compound  space group  case  functional  remark  result  experimental value
icosahedral boron arsenide (B$_{6}$As)  -  +0.75% [0001]/[11$\bar{2}$0] shear strain  HSE06@PBE  -  calculated min. direct gap 3.538 eV  B6As (R-3m): smallest direct gap = 3.46 eV (film, room-temperature spectroscopic ellipsometry)
Y$_{3}$TaO$_{7}$  Cmcm, orthorhombic  -  evGW0@r²SCAN  -  calculated min. direct gap 5.903 eV  -
YLuO$_{3}$  Pnma, orthorhombic  under biaxial strain of -1.5% in the (100) plane  HSE06 hybrid DFT  -  calculated min. direct gap 6.268 eV  -
Cd$_{5}$HgS$_{3}$Te$_{3}$  Cm, monoclinic  under biaxial strain of -0.8% in the (001) plane  M06-SX  -  calculated min. direct gap 1.131 eV  -
Sn6H16O4P2  P-1  -  HSE06+D3(BJ)  -  calculated min. direct gap 3.159 eV  -
AuGaSe$_{2}$  P$\bar{4}$m2, tetragonal  -  r²SCAN0  -  calculated min. direct gap 0.791 eV  -
antifluorite Li2Te  Fm-3m  -  PBE0  -  calculated min. direct gap 4.692 eV  -
C$_{6}$H$_{12}$N$_{2}$O$_{8}$  P$\bar{1}$, triclinic  at 6 gigapascals  HSE06+D3  -  calculated min. direct gap 5.290 eV; harmonic mean of the directional hole effective masses 2.663 mₑ  -
Cs$_{2}$HfClBr$_{5}$  I4mm, tetragonal  -  HSE06 hybrid DFT  -  calculated min. direct gap 4.506 eV  -
Bi3SbSeTe5  R3m  +3% biaxial strain in the (0001) plane  rev-vdW-DF2  doubtful: the gap is so narrow that the bands may be crossed or inverted  calculated min. direct gap 0.097 eV  -
Y3GaO6  Cmc21  +2% biaxial strain in the (001) plane  HSEsol  -  calculated min. direct gap 5.193 eV  unstrained Y3GaO6 (Cmc21): band gap = 5.49 eV (powder, UV-visible absorption)
elemental chlorine  Cmce, orthorhombic  under uniaxial strain of +1.5% in the [100] direction  MGGAC  doubtful: the cell may not be fully relaxed  calculated min. direct gap 3.626 eV  -
GeH$_{3}$BCl$_{5}$PSi  P2$_{1}$/m, monoclinic  at 1 gigapascals  GW (G0W0 from r²SCAN)  -  calculated min. direct gap 5.085 eV  -
W2CrSe4Te2  P3m1  -0.75% biaxial strain in the (0001) plane  HSE06 hybrid DFT  -  calculated min. direct gap 1.256 eV  -
C$_{6}$H$_{4}$BCl$_{3}$N$_{2}$Se  C2/m, monoclinic  -  HSE06+D3(BJ)  -  calculated min. direct gap 2.525 eV; harmonic mean of the directional hole effective masses 2.338 mₑ  -
Cd$_{3}$Hg$_{2}$Se$_{5}$  Imm2, orthorhombic  -  HSE06 hybrid DFT  -  calculated min. direct gap 0.792 eV  -
AlInTe3  R3m  -  r2SCAN meta-GGA  -  calculated min. direct gap 1.540 eV  -
NaTiSe$_{4}$  P2$_{1}$/c, monoclinic  -  GGA-PBEsol  -  calculated min. direct gap 0.844 eV  -
C$_{8}$H$_{12}$  C2/c, monoclinic  at 2 gigapascals  HISS  -  calculated min. direct gap 7.950 eV; harmonic mean of the directional hole effective masses 4.057 mₑ  -
Mg2Zn3S4Te  R3m  -  HSE06 hybrid DFT  -  calculated min. direct gap 1.158 eV; median of the energy distribution of optical transitions 6.954 eV  -
Ba3SrPd4Te4  C2  +1.5% biaxial strain in the (010) plane  revM11  -  calculated min. direct gap 4.783 eV  -
cubic Ba$_{2}$BiTaO$_{6}$  Fm$\bar{3}$m, cubic  -  HSE06 hybrid DFT  -  calculated min. direct gap 3.652 eV  Ba2BiTaO6 (R-3): band gap = 3.2 eV (film, 40 nm, optical absorption)
magnesium scandium sulfide  R$\bar{3}$m, rhombohedral  +3.6% [11$\bar{2}$0]/[1$\bar{1}$00] shear strain  HSE06+D3(BJ)  -  calculated min. direct gap 3.170 eV; harmonic mean of the directional hole effective masses 1.253 mₑ  unstrained MgSc2S4 (Fd-3m): band gap = 3.0 eV (powder, 300 K, optical)
LiBa$_{4}$Bi$_{3}$O$_{12}$  Im$\bar{3}$m, cubic  under uniaxial strain of -1% in the [111] direction  r2SCAN meta-GGA  -  calculated min. direct gap 0.987 eV  -
MgZn$_{5}$SiO$_{8}$  Immm, orthorhombic  in the unit cell of Zn$_{5}$CdSiO$_{8}$  HSE06 hybrid DFT  -  calculated min. direct gap 3.129 eV; median of the energy distribution of optical transitions 11.03 eV  -
MgB$_{2}$GeO$_{6}$  R$\bar{3}$, rhombohedral  +3% [1$\bar{1}$00]/[0001] shear strain  TPSS  -  calculated min. direct gap 4.677 eV  -
Cs2InBiI6  Fm-3m, no. 225  under biaxial strain of +1.5% in the (111) plane  GW (G0W0 from r²SCAN)  -  calculated min. direct gap 1.276 eV  -
tetrafluorogermane  C2/c, monoclinic  -  B3LYP  -  calculated min. direct gap 8.442 eV  -
SnF$_{2}$O$_{3}$S$_{2}$  P3$_{1}$21, trigonal  -  MVS  -  calculated min. direct gap 0.874 eV  -
Cu$_{2}$SiSe$_{3}$  P2$_{1}$/c, monoclinic  under biaxial strain of +1.5% in the (001) plane  M11  -  calculated min. direct gap 6.622 eV  -
C15H7Cl2N4O2  P21/c  -  r²SCAN+D4  doubtful: the cell isn't fully relaxed  calculated min. direct gap 0.357 eV  -
Cd$_{5}$HgO$_{6}$  C2/m, monoclinic  under biaxial strain of -0.8% in the (001) plane  HSE06 hybrid DFT  doubtful  calculated min. direct gap 0.322 eV  -